## LuY2Cu in P4/mmm
DFT-r2SCAN results
formation enthalpy: -0.06 eV atom⁻¹

## magnesium metastannate in P21/m, in the MgGeO3 lattice
HSE06+D3 results
calculated minimum vertical band gap: 3.282 eV

## ordered In0.25Al0.75P in P3m1
PET-MAD-S 1.6 (machine-learned potential) results
atomic volume: 21.8 A^3/atom

## KNaO6At2 in R3
DFT (LDA) results
atomic volume: 15.2 A^3/atom

## CaZnSn in P63mc, under an applied pressure of 0.5 GPa
DFT-r2SCAN results
remark: without LO-TO splitting
highest Γ-point phonon frequency: 227 cm⁻¹

## magnesium hexafluorostannate in C2/m
Hartree-Fock results
calculated energy band gap: 18.17 eV

## AuAl in P63/mmc
DFT-r2SCAN results
bulk resistivity × MFP, basal plane: 9.075 10⁻¹⁶ Ω m²
ρλ along the c-axis: 10.37 10⁻¹⁶ Ω m²

## Nb3As in Pm-3n
DFT-PBEsol results
remark: without LO-TO splitting
highest Γ-point phonon frequency: 276 cm⁻¹

## CaO2 in C2/c, -1.5% biaxial strain in the (001) plane
DFT-r2SCAN results
elastic strain energy: 4.078 meV atom⁻¹
average in-plane normal stress (+ tensile, − compressive): -3.176 GPa

## SrCaBi4O8 in Cm, +1.2% biaxial strain in the (100) plane
MGGAC results
calculated energy band gap: 3.35 eV

## C in Fd-3m, -2.4% uniaxial strain along [111]
rev-vdW-DF2 results
atomic volume: 5.6 A^3/atom
measured: unstrained C (Fd-3m): volume = 5.67 Å³/atom (323 K, diffraction)

## NbW in Cmmm, at 10 GPa
DFT-r2SCAN results
e-ph coupling constant: 0.280
conduction-electron mean free path at 300 K: 16.64 nm